Within PBE+D3(BJ), a (001)-oriented surface of monoclinic AlInO3 (No. 12) (d_slab = 11.7 Å) is found to have an electron affinity of 5.43 eV.

Phosphorus replacing sulfur in a sheet of HfSSe (x_P = 14.3%) was studied in GGA-PBEsol, where its electron work function equals 5.55 eV.

A sheet of Sn3S2O4 was studied in HSE03, where its IP equals 8.15 eV.

Within CHGNet 0.3.0 (machine-learned potential), trigonal Ga2NP (No. 156) is found to have a mean atomic volume of 16.2 Å³ per atom.

A neutral vacant lithium site in ferroelectric lithium tantalate (No. 161) (40-site supercell) was studied in GGA-PBE, where its cell spin magnetic moment equals 1 μB and its maximum site-projected spin moment equals 0.118 μB.

Within WC, chalcopyrite copper gallium diselenide (No. 122) is found to have a calculated ε(lowest unoccupied) − ε(highest occupied) of 0.118 eV.

Within GGA-PBE, YF3 (P-3m1) is found to have a mean atomic volume of 15.1 Å³ per atom. As measured, YF3 (Pnma) has a volume of 11.95 Å³/atom (diffraction).

Within GGA-PBE, silicon replacing indium in monoclinic InTlP2 (No. 8) (-2% equibiaxial strain in (11-20) ∥ cubic {110}, replacing 1 in every 9) is found to have a substitution energy of 0.68 eV.

TiNbN2 (Pmm2) was studied in GGA-PBEsol (remark: doubtful: it includes the strain energy of another functional's geometry), where its enthalpy of formation equals -1.46 eV per atom.

A neutral Ba vacancy in BaPdF4 (I4/mcm) (24-atom cell) was studied in GGA-PBEsol, where its cell spin magnetic moment equals 2 μB and its maximum site-projected spin moment equals 0.389 μB.

Within revTPSS, wurtzite aluminum nitride (No. 186) is found to have a calculated max. energy gap near EF of 4.210 eV and a calculated ε(lowest unoccupied) − ε(highest occupied) of 4.210 eV. As measured, it has a band gap of 6.2 eV (2H, direct).

Within GGA-PBE, trigonal Si8Ge3C3Sn2 (No. 156) is found to have an electronic density of states near the Fermi level (within about 0.4 eV) of 0.203 states/eV per atom.